Simulation summary

1. La$_2$MgO$_4$ (P4$_2$/ncm, #138): DD-r²SCANH with spin-orbit coupling DD-r²SCANH E$_g$(min. direct) − E$_g$(fundamental) 0.00 eV
2. β-AuSe (C2/m, #12): r2SCAN meta-GGA spin polarization P of the electric current (P < 0 for minority spin) 0.0 %, ω$_p$,min over all directions 0.76 eV, ħω_p,max (r2SCAN) 1.65 eV, ρλ figure of merit 120.0 10⁻¹⁶ Ω m², resistivity–mean free path product along the most favorable axis 88.2 10⁻¹⁶ Ω m², ρ$_{0λ}$ along the worst transport axis 283.1 10⁻¹⁶ Ω m²
3. TaGe2 (P6222): r²SCAN+rVV10 calculated band gap E$_g$ 0.0 eV; vs experiment: band gap = 0 eV (C40, a metal, no gap)
4. RbB$_3$O$_5$ (C2, #5): r2SCAN meta-GGA average volume per atom 12 Å3/atom; vs experiment: RbB3O5 (P212121): volume = 12.39 Å³/atom (diffraction)
5. CsNa2PS4 (Pmn21): r²SCAN+rVV10 static dielectric constant ε$_0$ 8
6. YHg$_2$ (P6/mmm, #191): r2SCAN meta-GGA calculated band gap E$_g$ 0.0 eV
7. Cr$_3$O$_5$ (C2/c, #15): r²SCAN+U net magnetic moment μ 1.0 μ_B/atom
8. delta-Al(OH)$_3$: r2SCAN meta-GGA theoretical density 2.77 g/cm³, E$_{hull}$ (compound itself excluded from the hull) -6 meV atom⁻¹, cohesive energy E$_c$ 4.61 eV/atom; vs experiment: Al(OH)3 (P21/c): cohesive energy = 716.42 kcal/mol (enthalpy of atomisation at 298.15 K); Al(OH)3 (hexagonal AH3): density = 2.42 g/cm³
9. KSmHf$_2$O$_6$ (Pmn2$_1$, #31): r2SCAN meta-GGA (remark: 4f moments left out) net magnetic moment μ 0.0 μ_B/atom
10. LiZn2 (I4/mmm): r2SCAN meta-GGA net magnetic moment μ 0.0 μ_B/atom
11. Sr$_4$H$_4$I$_3$Br (Pmm2, #25): r²SCAN+rVV10 net magnetic moment μ 0.0 μ_B/atom
12. Nb$_5$SeS (I4mm, #107): r2SCAN meta-GGA net magnetic moment μ 0.0 μ_B/atom
13. LiMgAlH$_6$(03$\bar{3}$2) (P321, #150): r2SCAN meta-GGA ionization potential 5.8 eV
14. KSnBr$_3$ (P2$_1$/m, #11): r²SCAN+rVV10 average volume per atom 33 Å3/atom
15. NaAg$_5$Se (P4/nmm, #129): r²SCAN+rVV10 theoretical density 8.13 g/cm³, E$_{hull}$ (compound itself excluded from the hull) 24 meV atom⁻¹, cohesive energy E$_c$ 3.10 eV/atom, D(E$_F$) 0.19 per eV per atom
16. Cs$_3$Ca$_2$Cl$_7$ (I4/mmm, #139): r²SCAN+rVV10 mean refractive index change per unit pressure 19.15 10⁻³ per GPa, maximum stress-optic coefficient 8.55 per TPa, maximum acousto-optical figure of merit n⁶p²/(ρv³) for longitudinal sound waves 10.57 10⁻¹⁵ s³/kg, maximum Brillouin figure of merit n⁷p²/(ρv) 198 10⁻⁹ m² s/kg
17. Lu$_4$ReTe$_2$ (I4/mcm, #140): r²SCAN+rVV10 largest intraband plasma frequency 3.95 eV, ratio of the largest to the intermediate principal plasma frequency 4.5
18. GaSb$_2$O$_6$ (P4$_2$/mnm, #136): r2SCAN meta-GGA transparency bandwidth above the lowest plasmon energy 2.98 eV, width of the photon-energy interval showing hyperbolic behaviour 0.00 eV, CIELAB chroma 16, lightness index L* 28, colour coordinate a* -1, CIE 1976 colour parameter b* -16
19. AlWO4 (C2/m): r2SCAN meta-GGA average volume per atom 12 Å3/atom; vs experiment: volume = 9.78 Å³/atom (diffraction)
20. grumiplucite (Bi$_2$HgS$_4$): r2SCAN meta-GGA theoretical density 6.75 g/cm³, E$_{hull}$ (compound itself excluded from the hull) -15 meV atom⁻¹, cohesive energy E$_c$ 2.80 eV/atom; vs experiment: density = 7 g/cm³ (grumiplucite, calculated from X-ray cell)
21. Zr$_2$WO$_6$F$_2$ (Cmm2, #35): r²SCAN+rVV10 static dielectric constant ε$_0$ 20
22. IrSnAs (F-43m), element: Sn: PBEsol, harmonic PBEsol frequency of the lowest zone-center optical mode (imaginary given as negative) 138 cm-1, PBEsol wavenumber of the highest mode at q = 0 with no LO-TO correction 175 cm-1, lowest phonon frequency at cell-doubling q-points (PBEsol, negative if imaginary) 52 cm-1, most negative phonon frequency (PBEsol, 0 if no imaginary modes) 0 cm-1, PBEsol highest phonon frequency ω$_{max}$ 200 cm-1, mean vibrational frequency calculated with the PBEsol functional 130 cm-1
23. CaZn2N2 (P-3m1): r2SCAN meta-GGA net magnetic moment μ 0.0 μ_B/atom
24. Dy$_3$Sc$_2$S$_6$ (C2/m, #12): r2SCAN meta-GGA formation enthalpy -2.3 eV/atom
25. Ru$_2$ZnTe (Fm$\bar{3}$m, #225): r2SCAN meta-GGA formation enthalpy 0.1 eV/atom
26. SbAsO$_4$ (P2$_1$/m, #11): r²SCAN+D4 formation enthalpy -1.4 eV/atom
27. ThGeO4 (I41/amd): r2SCAN meta-GGA theoretical density 7.09 g/cm³, E$_{hull}$ (compound itself excluded from the hull) -9 meV atom⁻¹, cohesive energy E$_c$ 6.55 eV/atom; vs experiment: density = 7.08 g/cm³ (zircon (β), directly measured density)
28. antifluorite Rb$_2$O: r²SCAN with independent particles and HSE06's gap, where absorption reaches 1 per μm (remark: by direct transitions alone, 0.68 eV above the indirect gap) absorption onset (α = 1 μm⁻¹) 3.36 eV
29. KPtAs (P2$_1$3, #198): r2SCAN meta-GGA electrical resistivity at 300 K 45 micro-ohm cm
30. 1T-LiTiS$_2$: r²SCAN+rVV10 (remark: the magnetic order is undecided) maximum magnetic moment on an individual atom 0.62 μ_B, saturation magnetization 0.15 T, energy by which FM order is favored over the best competing order 2 meV per magnetic atom
31. CuTe (R-3m): r²SCAN+rVV10 formation enthalpy -0.1 eV/atom; vs experiment: CuTe (Pmmn): formation enthalpy = -23.6 kJ/mol, or -0.1223 eV/atom (powder, 298 K, emf)
32. ZnBeSe$_2$ (Cm, #8): a calculation of effective masses (r²SCAN on HSE06's structure, without spin-orbit coupling) average effective mass of holes with the r²SCAN functional 0.50 m_0, DOS effective mass of electrons m$_{de}$ 0.20 m_0, m*$_e$ along the lightest axis 0.19 m_0, electron effective mass in the heaviest direction 0.22 m_0, vertical energy gap from the conduction band edge to the next band up 0.57 eV, hole density-of-states effective mass 0.85 m_0